## AlGa₃P₄ [R3m], +2.4% biaxial strain in the (0001) plane, other dimensions held
revTPSS results
directional harmonic mean hole mass ⟨1/m_h*⟩⁻¹: 0.252 mₑ

## AlBiO₃ [P3m1]
SevenNet-0+D3(BJ) (machine-learned potential) results
remark: without LO-TO splitting
highest phonon wavenumber at q = 0 (without LO–TO splitting): 730 1/cm

## FeMnPd₆ [P4/mmm]
LDA results
remark: doubtful: it includes the strain energy of another functional's geometry
formation energy: -0.09 eV atom⁻¹

## wurtzite InSb [P6₃mc], +1% biaxial strain in the (11-20) plane, other dimensions held
MACE-MPA-0 (machine-learned potential) results
remark: without LO-TO splitting
highest phonon wavenumber at q = 0 (without LO–TO splitting): 168 1/cm
experimental value: unstrained InSb (F-43m): highest zone-centre phonon 184.8 cm⁻¹

## 15R-SiC [R3m], -0.5% biaxial strain in the (0001) plane
PBEsol results
lowest Γ-point phonon frequency excluding acoustic modes (imaginary reported as negative): 161.3 1/cm
average electronic part of the relative permittivity: 7.166
static refractive index n(0) averaged over directions: 2.677
birefringence (n_e − n_o): 0.060
experimental value: SiC (15-layer polytype, R3m): size of the birefringence 0.0474 (doped, at 584 nm, interference fringes in a prism); unstrained SiC (15R, R3m): electronic permittivity 6.52 (in the basal plane, 300 K), refractive index 2.69 (at 589.5 nm, along c, 300 K)

## Co₂Ni₃Tb [Cmmm], -2% biaxial strain in the (100) plane
PET-OMat-S (machine-learned potential) results
strain energy per atom: 8.434 meV atom⁻¹
⟨σ_∥⟩ (tension positive): -5.090 GPa

## BO₄P [P2₁], at 15 GPa
PBEsol results
atomic volume: 9.0 Å³/atom
experimental value: BO4P (P3121) at ambient pressure: volume 9.48 Å³/atom (diffraction)

## Bi₂S₃ [R3̄m]
r2SCAN+D3(BJ) results
lowest Γ-point phonon frequency excluding acoustic modes (imaginary reported as negative): 41.32 1/cm

## PtSSe₃Ti [P3m1]
RPBE results
calculated band-gap energy: 0.00 eV

## Hf₂N₂O [Cc]
PBEsol results
directional harmonic mean hole mass ⟨1/m_h*⟩⁻¹: 1.017 mₑ

## ClMn₂P [P6̄m2]
LDA results
calculated minimum direct band gap: 0.618 eV

## SZr [P4/nmm], +1% biaxial strain in the (100) plane
PBE results
N(E) within ~0.2 eV of E_F: 0.654 states/eV per atom
Fermi velocity averaged over the Fermi surface: 4.895 10⁵ m/s
strain energy per atom: 1.219 meV atom⁻¹
⟨σ_∥⟩ (tension positive): 1.171 GPa

## beta-MgCl2 [P-3m1]
PBE+D4 results
atomic volume: 22.3 Å³/atom
experimental value: volume 22.68 Å³/atom (diffraction)

## C₂HfSi [P3m1]
PET-OMAD-S (machine-learned potential) results
atomic volume: 13.0 Å³/atom

## BeHgS₂ [P3m1]
LDA results
remark: doubtful
lowest Γ-point phonon frequency excluding acoustic modes (imaginary reported as negative): 38.12 1/cm

## Al₂MgO₄ [R3m]
PBE results
remark: without LO-TO splitting
highest phonon wavenumber at q = 0 (without LO–TO splitting): 752 1/cm
experimental value: Al2MgO4 (cubic spinel, Fd-3m): highest zone-centre phonon 768 cm⁻¹ (single crystal, confocal Raman)

## Ga₂InN₄Sc [P4̄2m]
GLLB-SC results
calculated band-gap energy: 3.16 eV

## LiInSn2O6 [Pmm2]
PBEsol results
remark: doubtful
directional harmonic mean hole mass ⟨1/m_h*⟩⁻¹: 3.175 mₑ

## TaNbN [Cm], +0.8% biaxial strain in the (001) plane
LDA results
calculated band-gap energy: 0.00 eV

## GeSi₃ [P3m1], -2% biaxial strain in the (10-10) plane
GFN1-xTB (tight binding) results
remark: doubtful: the gap is so narrow that the bands may be crossed or inverted
calculated band-gap energy: 0.11 eV

## Co₉NbTaTi [P4mm]
MACE-MPA-0 (machine-learned potential) results
second-order elastic constant C44: 140.7 GPa

## HgS₆Zn₅ [P3m1]
PET-OMat-S (machine-learned potential) results
second-order elastic constant C44: 28.37 GPa
Hill-averaged Poisson ratio: 0.296
v_L (polycrystal): 4.747 km/s
isotropic aggregate V_S: 2.556 km/s
elastic Debye temperature θ_D: 306.8 K

## CdZn5S6 [Cm], +0.8% biaxial strain in the (100) plane
PW91 results
calculated band-gap energy: 1.92 eV

## BiVBr6, sheet, +1% uniaxial strain along a shortest lattice vector
PBE results
avg. NN distance r_NN: 2.602 Å
vertical height h between the lowest and highest atoms: 3.031 Å
shortest Bi nearest-neighbour distance: 2.880 Å
longest Bi–X distance (X = first-shell neighbor): 2.890 Å
in-plane lateral strain: -0.488 %

## A-type Lu2O3 [P-3m1], +1.5% biaxial strain in the (0001) plane, other dimensions held
PBEsol results
strain energy per atom: 6.700 meV atom⁻¹
⟨σ_∥⟩ (tension positive): 5.988 GPa

## As₂In₅PSb₂ [R3m], +3% biaxial strain in the (0001) plane, other dimensions held
PBE results
avg. NN distance r_NN: 2.728 Å
shortest As nearest-neighbour distance: 2.697 Å
longest As–X distance (X = first-shell neighbor): 2.785 Å

## RuSi [P2₁3], on the lattice of CoSi
rSCAN results
calculated minimum direct band gap: 0.325 eV

## rhombohedral KNbO₃
HSE06@PBE results
calculated minimum direct band gap: 4.985 eV

## Ag₇Li [Fm3̄m], -1.6% uniaxial strain along [110]
LDA results
atomic volume: 15.7 Å³/atom

## 2H-Ge
PBEsol results
lowest Γ-point phonon frequency excluding acoustic modes (imaginary reported as negative): 50.13 1/cm

## AgB₂Na [P6̄m2], at 6 GPa
PBE+D3(BJ) results
N(E) within ~0.2 eV of E_F: 0.136 states/eV per atom

## Cu₂Ni [I4/mmm]
EAM (force field) results
atomic volume: 11.5 Å³/atom